First-principles data

RbKOsO2F4 [#8], at 12 GPa by HSEsol → calculated energy band gap 3.09 eV
CaHfPb2O6 [P4mm] by r²SCAN (remark: doubtful) → calculated energy band gap 1.39 eV
Li2CdPbO4 [#74], Imma-ordered, unlike-pair fraction 46% by r²SCAN0 → calculated energy band gap 3.03 eV
Co2Pt2NiAl5 [#38], ε_[010] = -1.2%, uniaxial by r²SCAN → calculated energy band gap 0.00 eV
Cs2ZrI3Cl3 [#42] by DSH → calculated energy band gap 4.34 eV
TaNi3Ge2 [#194] by TPSS → calculated energy band gap 0.00 eV
Zr3Pt4Sb2As2 [I-42m] by B1WC → calculated energy band gap 1.18 eV
Na2Hg2GeSn [P-6m2] by PBEsol+SOC → calculated energy band gap 0.00 eV
CoCu4Ag4 [I4/mmm] by SOGGA11 (remark: not the ground state) → calculated energy band gap 0.00 eV
LaScO [#129], keeping the LaAlO lattice by LDA → calculated energy band gap 0.00 eV
ZnOsPd6 [#123] by HSE06 → calculated energy band gap 0.00 eV
LuZnPO [#166], ε_[0001] = +2.4%, uniaxial by HSE06 → calculated energy band gap 1.60 eV
InGaWO6 [#163], -1.5% strain along the [0001] axis, no transverse cell relaxation by HSE06 → calculated energy band gap 4.14 eV
ScLaSe3 [#11] by LDA → calculated energy band gap 0.56 eV
RuRh2Al3 [#123] by LDA → calculated energy band gap 0.00 eV
Ba2Nb5O9 [#123], (001) in-plane biaxial strain of +1% by r²SCAN → calculated energy band gap 0.00 eV
Cu3SbSe4 [#121], +2% strain along the [001] axis, no transverse cell relaxation by AM05 → calculated energy band gap 0.00 eV [lab value: unstrained Cu3SbSe4 (I-42m): band gap = 0.31 eV (298 K)]
Ti2P2O9 [#14], ε_[010] = -0.8%, uniaxial by DD-RSH-CAM → calculated energy band gap 7.44 eV
C14 TaCo2, (0001) in-plane biaxial strain of -1% by PBEsol → calculated energy band gap 0.00 eV
TiNb2CrN4 [R3m] by PBEsol+DMFT → calculated energy band gap 0.00 eV
BAl3Sb2As2 [#35] by HSE12s → calculated energy band gap 0.40 eV
Li8SnPbO8 [Amm2] by GW (G₀W₀@r²SCAN) → calculated energy band gap 4.14 eV
Y4Co4InGa [#5], spin-paired calculation by HSE06 → calculated energy band gap 0.00 eV
Pb2AlBiO6 [#225] by LDA → calculated energy band gap 0.22 eV
α-O [C2/m] by HISS → calculated energy band gap 5.54 eV
beta-SnSe [Cmcm], +1.5% biaxial strain in the (001) plane by LDA (remark: doubtful: the gap is so narrow that the bands may be crossed or inverted) → calculated energy band gap 0.11 eV [lab value: unstrained SnSe (orthorhombic, Pnma): band gap = 0.9 eV]
CdHg4S5 [#82] by r²SCAN (remark: doubtful: the gap is so narrow that the bands may be crossed or inverted) → calculated energy band gap 0.11 eV
lithium oxide (Li2O) [#62], at 16 GPa by LDA → calculated energy band gap 7.23 eV [lab value: Li2O (Fm-3m) at ambient pressure: band gap = 8.0 eV]
CuLi2IrH6 [#164], keeping the NaLi2IrH6 lattice by r²SCAN → calculated energy band gap 2.07 eV
In5Ga3Te4Se4 [#156] by PBEsol+D3(BJ) (remark: doubtful: the gap is so narrow that the bands may be crossed or inverted) → calculated energy band gap 0.10 eV
Ge2Hg2STe3 [#123], keeping the Ge2Sn2STe3 lattice by r²SCAN → calculated energy band gap 0.00 eV
Si2Se3 [#162] by HSE06 → calculated energy band gap 0.00 eV